DFT results

We ran MACE-MPA-0 (machine-learned potential) on KLaSn2O6 (Fm-3m) and found that its isotropic aggregate VP is 6.466 km/s, its shear sound speed (polycrystalline) is 3.729 km/s and its θD^el is 515.0 K.
We ran PET-OMat-S (machine-learned potential) on half-Heusler NiTiSi and found that its isotropic aggregate VP is 7.088 km/s, its shear sound speed (polycrystalline) is 4.178 km/s and its θD^el is 565.9 K.
We ran PET-OMat-S (machine-learned potential) on Heusler GaCo2Mn (Fm-3m) and found that its isotropic aggregate VP is 6.179 km/s, its shear sound speed (polycrystalline) is 3.406 km/s and its θD^el is 500.5 K. In the lab, it shows a Debye temperature of 360 K (L21 full Heusler, single crystal, calorimetric, specific heat).
We ran PET-OMat-S (machine-learned potential) on cubic BaZrO3 (Pm-3m) and found that its isotropic aggregate VP is 6.681 km/s, its shear sound speed (polycrystalline) is 3.890 km/s and its θD^el is 518.8 K. In the lab, BaZrO3 (Pm-3m) shows a Debye temperature of 544 K (from elastic constants, ultrasonic pulse echo).
We ran PBE on CsCl-type RhY and found that its isotropic aggregate VP is 4.457 km/s, its shear sound speed (polycrystalline) is 2.115 km/s and its θD^el is 260.1 K.
When fcc titanium is calculated with optB88-vdW, the isotropic aggregate VP is 5.851 km/s, the shear sound speed (polycrystalline) is 2.771 km/s and the θD^el is 360.9 K. As measured, Ti (P63/mmc) has a transverse speed of sound of 3.12 km/s (commercially pure). As measured, Ti (hcp, P63/mmc) has a longitudinal speed of sound of 6021 m/s, or 6.021 km/s (polycrystal). As measured, Ti (phase not stated) has a Debye temperature of 420 K (low temperature limit).
We ran GFN1-xTB (tight binding) on cubic vanadium carbide and found that its isotropic aggregate VP is 7.829 km/s, its shear sound speed (polycrystalline) is 4.376 km/s and its θD^el is 703.1 K.
When cubic Pt6FeMn (Fm-3m) (on the lattice of MnFeNi6) is calculated with PET-OMat-S (machine-learned potential), the isotropic aggregate VP is 7.229 km/s, the shear sound speed (polycrystalline) is 3.472 km/s and the θD^el is 520.2 K.
We ran PBE on cubic Ta3HfC4 (Pm-3m) and found that its isotropic aggregate VP is 6.604 km/s, its shear sound speed (polycrystalline) is 4.019 km/s and its θD^el is 585.4 K.
We ran LDA on rock salt germanium selenide and found that its isotropic aggregate VP is 4.881 km/s, its shear sound speed (polycrystalline) is 2.953 km/s and its θD^el is 347.6 K.
We ran GFN1-xTB (tight binding) on cubic copper (Cu) (Fm-3m) and found that its isotropic aggregate VP is 3.565 km/s, its shear sound speed (polycrystalline) is 1.535 km/s and its θD^el is 214.4 K. As measured, it has a longitudinal speed of sound of 4759 m/s (annealed), a transverse speed of sound of 2.26 km/s (polycrystal, 293 K) and a Debye temperature of 343 K (fcc).
When cubic Al2CoFe (Fm-3m) is calculated with MACE-MPA-0 (machine-learned potential), the isotropic aggregate VP is 7.509 km/s, the shear sound speed (polycrystalline) is 4.476 km/s and the θD^el is 651.5 K.
We ran MACE-MPA-0 (machine-learned potential) on cubic GaOsBa2O6 (Fm-3m) (remark: not the ground state) and found that its isotropic aggregate VP is 5.275 km/s, its shear sound speed (polycrystalline) is 2.849 km/s and its θD^el is 398.9 K.
We ran SevenNet-l3i5 (machine-learned potential) on Zn6SnO8 (Fm-3m) and found that its isotropic aggregate VP is 5.681 km/s, its shear sound speed (polycrystalline) is 2.783 km/s and its θD^el is 416.1 K.
When wurtzite Si0.5Ge0.5 (P63mc) is calculated with PBEsol, the isotropic aggregate VP is 6.181 km/s, the shear sound speed (polycrystalline) is 3.627 km/s and the θD^el is 430.9 K.
We ran MACE-MPA-0 (machine-learned potential) on ZnCdGa4O8 (F-43m) and found that its isotropic aggregate VP is 6.245 km/s, its shear sound speed (polycrystalline) is 3.139 km/s and its θD^el is 466.3 K.